At the LDA level, Cl_O in alpha-platinum dioxide [P-3m1] (1/18 substitution) (remark: doubtful: it includes the strain energy of another functional's geometry) shows a substitutional energy of 2.10 eV.
At the PBE level, the (010) surface of V3Ga [Cmmm] (8.3 Å film) shows a density of electronic states g(E) within roughly 0.2 eV on either side of the Fermi level of 1.006 states/eV per atom.
At the PET-OMat-S (machine-learned potential) level, a neutral Cd vacancy in wurtzite CdSe [P63mc] (36-atom cell, Cd-rich) shows a ΔEf of 2.97 eV.
When ZnMgO2 (alloy, P63mc) is measured, the band gap is 4.5 eV (film). According to PBE, a (10-10)-oriented surface of ZnMgO2 [R-3m] (film thickness 5.2 Å) has a calculated energy gap of 0.62 eV.
According to PBE, V_Ti^0 (site 2 of 2) in InTi4C2Sb [P-6m2] (relative to the pure elements, supercell of 32 atoms) has a ΔEf of 4.46 eV.
In the lab, Ga0.5In0.5As (alloy) shows a band gap of 0.8 eV (polycrystal, 100 K, direct, n = 5e16 to 2.5e18 cm-3, photoconductivity). According to HSE06, GaInAs2 [P3m1] has a calculated energy gap of 0.41 eV.
According to HSE06@PBE, a sheet of SnGeS2 [Pmc21] (3 layers) has a calculated energy gap of 1.30 eV.
When the (110) surface of GaAs (F-43m) is measured, the ionisation energy is 5.47 eV ((110) face). According to r2SCAN, the (110) surface of zinc-blende GaAs [F-43m] (6.0 Å film) has an ionization energy of 5.26 eV.